First-principles data

At the PBEsol+DMFT level, IrFe3 (P6_3/mmc, #194) (+3% (0001) biaxial strain, out-of-plane dimension fixed) shows a calculated band-gap energy of 0.00 eV. According to DFT-PBEsol, MgHgBeS3 (P3m1) has a m_e* of 0.19 m_0. According to DFT (LDA), a nanosheet of WTaS2Se2 (remark: doubtful) has a workfunction of 5.98 eV. According to DFT (r2SCAN), Mn2O3 (R-3) (-3% biaxial strain in the (0001) plane, other dimensions held) (remark: without LO-TO splitting) has a maximum zone-center phonon frequency (no LO-TO splitting) of 663 cm⁻¹. At the PET-OMat-S (machine-learned potential) level, InAlZr4 (Pmmn, #59) shows a volume of 21.6 A^3/atom. At the evGW0@r2SCAN level, Zn5SeTe4 (I-4, #82) (with the lattice vectors of Zn5STe4) shows a calculated band-gap energy of 2.64 eV. According to DFT (r2SCAN), RbFeCl3 (Pm-3m) (-1.5% uniaxial strain along [001]) (remark: doubtful: the cells may be in different spin or electronic states, so their differences needn't come from the stated change) has a strain-induced change in total energy of -18.97 meV atom⁻¹ and a uniaxial stress σ (positive in tension) of -1.415 GPa. According to TM, FrKGaAgCl6 (F-43m) (remark: doubtful) has a directionally averaged hole effective mass (harmonic mean) of 0.697 m_0. At the MACE-MPA-0 (machine-learned potential) level, Cu2CaO3 (Cmmm, #65) shows a lowest zone-center optical phonon frequency (negative if imaginary) of 23.18 cm⁻¹. At the optB88-vdW level, Re2WS2Se2Te2 (P3m1, #156) shows a mean density of states in a window of roughly ±0.4 eV centred on E_F of 0.543 states/eV per atom. According to SevenNet-0 (machine-learned potential), NiMo4W (P3m1, #156) has a lowest zone-center optical phonon frequency (negative if imaginary) of -26.79 cm⁻¹. According to DFT (r2SCAN), Cu2CdBaP2 (P-3m1, #164) (with the lattice vectors of BaMgCu2P2) has a mean density of states in a window of roughly ±0.2 eV centred on E_F of 0.090 states/eV per atom. At the DFT-PBEsol level, AgCaAsS4 (C2, #5) shows a m_e* of 1.37 m_0. At the DFT-PBEsol level, Hf2N2O (C2/m) (+2% biaxial strain in the (001) plane) shows a m_e* of 1.02 m_0. At the revPBE0 level, SnGe8Si3 (P3m1, #156) shows a calculated minimum direct energy gap of 0.918 eV. According to DFT (r2SCAN), Au4NbMg3 (P4/mmm, #123) (-1% equibiaxial strain in (001)) has a strain-induced change in total energy of 1.144 meV atom⁻¹ and an average in-plane stress (σ_xx + σ_yy)/2 (tensile > 0) of -1.072 GPa. According to hybrid DFT (HSE06), GaFe2 (P-3m1, #164) has a mean density of states in a window of roughly ±0.2 eV centred on E_F of 0.265 states/eV per atom, a degree of spin polarisation around E_F of -10.39 % and a maximum local spin moment of 2.899 μ_B. According to DFT-PBEsol, β-tungsten (-0.5% [110] uniaxial strain) has a strain-induced change in total energy of 0.443 meV atom⁻¹ and a uniaxial stress σ (positive in tension) of -1.693 GPa. According to vdW-DF-cx, inverse spinel magnesium orthotitanate (Imma, #74) has a m_e* of 1.46 m_0. According to DFT-PBEsol, Zn5CdS5Se (P3m1, #156) has a m_e* of 0.15 m_0. According to DFT-PBEsol, Co7Zr (Fm-3m, #225) has a volume of 11.4 A^3/atom. As measured, AgCaAs (P-62m) has a Debye temperature of 278 K (single crystal, calorimetric, low-temperature Cp/T fit with T^3 and T^5 terms). According to DFT (r2SCAN), AgCaAs (P-6m2, #187) has a polycrystalline longitudinal elastic wave velocity v_l of 4.197 km s⁻¹, a polycrystalline shear wave velocity of 2.194 km s⁻¹ and a Debye temperature from elastic constants of 256.8 K. In experiments on HfN (Fm-3m), the shear modulus is 141 GPa (isotropic average), the Young's modulus is 464 GPa (NaCl type) and the Poisson's ratio is 0.25 (cubic). At the hybrid DFT (HSE06) level, rocksalt hafnium mononitride (Fm-3m, #225) shows a mean density of states in a window of roughly ±0.2 eV centred on E_F of 0.262 states/eV per atom, an average v_F of 12.65 10⁵ m/s, an arithmetic mean of the Voigt and Reuss shear moduli of 172.2 GPa, a VRH Young's modulus of 430.5 GPa, a polycrystalline Poisson's ratio ν (Hill average) of 0.250 and a polycrystalline longitudinal elastic wave velocity v_l of 6.111 km s⁻¹. According to DFT (r2SCAN), Nb3GeO6 (P6_322, #182) has a volume of 13.2 A^3/atom.